Simulation summary

1. Al2Ga3N5 (No. 119), under 4 GPa pressure: r2SCANh calculated minimum direct energy gap 3.821 eV [observed: Al0.4Ga0.6N (alloy, wurtzite, P63mc): band gap = 4.22 eV (film, 295 K, optical transmission)]
2. Cs4ZnSb2 (R-3m): HSE06 calculated minimum direct energy gap 1.592 eV, hole eff. mass (directional harmonic avg.) 1.280 m0
3. full-Heusler AuBa2Sb, +1.5% (001) biaxial strain: HSE06 calculated minimum direct energy gap 1.356 eV
4. PdNa2ClBr3 (No. 38): evGW@r2SCAN calculated minimum direct energy gap 3.865 eV